r²SCAN+rVV10 predicts that FeCoNi (Imm2) has a net magnetic moment μ of 1.78 μ_B/atom. In experiments on Fe0.3333Co0.3333Ni0.3333 (alloy, Fm-3m), the saturation moment per atom is 1.7 μB (5 K, SQUID magnetometry). PBE predicts that La2FeGaO6 (P4/mmm) (remark: doubtful) has a net magnetic moment μ of 0.25 μ_B/atom. PBE0 gives beta-CrPO4 (+1.5% (001) biaxial strain) (remark: not the ground state) a net magnetic moment μ of 0.50 μ_B/atom. PBE gives Ru2Co3Ag5 (P-6m2) a net magnetic moment μ of 0.43 μ_B/atom. PBEsol predicts that hcp Co (P63/mmc) has a net magnetic moment μ of 1.58 μ_B/atom. As measured, Co (P63/mmc) has a saturation moment per atom of 1.7 μB (hcp). PBEsol predicts that Sr2RuSnO6 (C2/m) (uniaxially strained by +1% along [100], zero transverse strain) has a net magnetic moment μ of 0.20 μ_B/atom. PBEsol gives MnCoP (Pnma) a net magnetic moment μ of 0.96 μ_B/atom. Experiment gives it a saturation moment per atom of 1 μB (approximate). LDA predicts that Co4N (Pm-3m) has a net magnetic moment μ of 1.22 μ_B/atom. PBE gives CoZnOS (P3m1) (-1.2% biaxial strain in the (0001) plane) a net magnetic moment μ of 0.74 μ_B/atom. PBE predicts that Sn2HfRuO6 (Fm-3m) has a net magnetic moment μ of 0.20 μ_B/atom. LDA gives MnCoPt4Al2 (R-3m) (at 10 gigapascals) a net magnetic moment μ of 0.68 μ_B/atom. PW91 predicts that ZrMoMnOs (I-4m2) has a net magnetic moment μ of 0.00 μ_B/atom. PW91 gives L11 NiCu a net magnetic moment μ of 0.00 μ_B/atom. AM05 gives FePd (R-3m) (at 3 gigapascals) a net magnetic moment μ of 1.58 μ_B/atom. Experiment gives FePd (disordered fcc, Fm-3m) at ambient pressure a saturation moment per atom of 1.5 μB (298 K, atomically disordered). RPBE predicts that B2 NiMn has a net magnetic moment μ of 2.19 μ_B/atom. PBE predicts that V5Ga2Sn (Fmmm) has a net magnetic moment μ of 0.00 μ_B/atom. PBE gives Ta2NbCrN4 (P3m1) (-1.5% (11-20) biaxial strain) a net magnetic moment μ of 0.15 μ_B/atom. PBE predicts that CoNiC2O6 (R-3) has a net magnetic moment μ of 0.10 μ_B/atom. r2SCAN predicts that Na4CuPdF8 (P-1) (-1.6% biaxial strain in the (100) plane) has a net magnetic moment μ of 0.07 μ_B/atom. PBEsol predicts that Co6Pd (C2/m) (-1% biaxial strain in the (100) plane) has a net magnetic moment μ of 1.46 μ_B/atom. PBEsol predicts that NaTiNCl (R3m) has a net magnetic moment μ of 0.24 μ_B/atom. PBE gives VNbO4 (Cmmm) (-1% (100) biaxial strain) a net magnetic moment μ of 0.31 μ_B/atom. LDA predicts that MnV2O6 (C2/m) (at 8 gigapascals) has a net magnetic moment μ of 0.54 μ_B/atom. LDA predicts that VSnS2Se2 (P3m1) (+1.6% (0001) biaxial strain) has a net magnetic moment μ of 0.18 μ_B/atom.